Computed values

| Crystal | Symmetry | System | lab value | Method | Remark | Result |
|---|---|---|---|---|---|---|
| ordered In$_{0.75}$Al$_{0.25}$As | Amm2 | neutral indium-site vacancy (VIn) (site 2 of 2), simulation box of 32 atoms | - | HSE06 | - | calculated widest gap near the Fermi level 0.680 eV; calculated gap between filled and empty levels 0.000 eV |
| Ni$_{5}$ZrAs | P4/mmm | gallium-on-arsenic substitution (GaAs), sublattice concentration 1/4 | - | vdW-DF-cx | doubtful: it includes the strain energy of another functional's geometry | substitution energy 0.08 eV |
| NiVO4 | C2/c | - | - | r2SCAN+rVV10 | - | largest spin moment on one atom 0.906 μB |
| Pt$_{6}$CrV | P4/mmm | - | - | LDA | - | volume 14.1 Å³/atom |
| HfS$_{3}$ | P2$_{1}$/m | tin-on-sulfur substitution (SnS) (site 3 of 3), sublattice concentration 1/24 | undoped HfS3 (P21/m): band gap 1.95 eV | LDA | - | calculated widest gap near the Fermi level 0.394 eV; calculated gap between filled and empty levels 0.394 eV |
| GaIn$_{2}$AlN$_{4}$ | I$\bar{4}$ | - | - | BLYP+D3(BJ) | - | volume 13.4 Å³/atom |
| (010) Al$_{2}$GaNiPd$_{2}$Hf$_{3}$ surface | Amm2 | 12.2 Å thick | - | mBEEF | - | density of states within about 0.2 eV of the Fermi level 0.588 states/eV per atom |
| ordered Ta$_{0.75}$Nb$_{1.25}$C | P3m1 | tungsten-on-tantalum substitution (WTa) (site 1 of 3), sublattice concentration 1/12 | - | mTASK | - | density of states within about 0.4 eV of the Fermi level 0.294 states/eV per atom |
| CaSi$_{2}$ | I4$_{1}$/amd | barium-on-calcium substitution (BaCa), sublattice concentration 1/10 | - | r²SCAN | - | lattice constant a 4.311 Å; lattice constant c 13.55 Å; mean distance from the doped site to its 12 nearest neighbours 3.277 Å; change in volume per atom 2.571 % |
| ordered Hf$_{0.75}$Zr$_{0.25}$Ru | Pmmm | neutral hydrogen interstitial ($\mathrm{H_{i}}$), simulation box of 32 atoms | - | r²SCAN | - | density of states within about 0.4 eV of the Fermi level 0.324 states/eV per atom |
| (010) Pd$_{5}$Mo surface | Cmmm | 11.6 Å thick | - | HSE06 | - | work function 4.45 eV |
| (100) CoLaPO surface | P4/nmm | 7.8 Å thick | - | PBEsol | - | mean distance to the nearest neighbour 2.193 Å; distance between the film's outermost nuclei 6.132 Å; shortest distance between two atoms 2.090 Å |
| (100) CrCoAs$_{2}$ surface | Pmn2$_{1}$ | 3.5 Å thick | - | PBEsol+SOC | - | density of states within about 0.4 eV of the Fermi level 1.050 states/eV per atom; largest spin moment on one atom 2.278 μB; largest orbital moment on one atom, in size 0.024 μB |
| NiNaSO$_{4}$F | C2/c | - | - | PBEsol+DMFT | not the ground state | largest lasting moment of a d shell in the paramagnet 1.900 μB; largest instantaneous moment of a d shell 1.927 μB |
| (100) AmOCl surface | P4/nmm | 9.9 Å thick | - | HSE06 | - | net moment 2.00 μB/atom |
| CoAuF$_{6}$ | P$\bar{1}$ | - | - | rVV10 | - | energy of formation -1.49 eV/atom |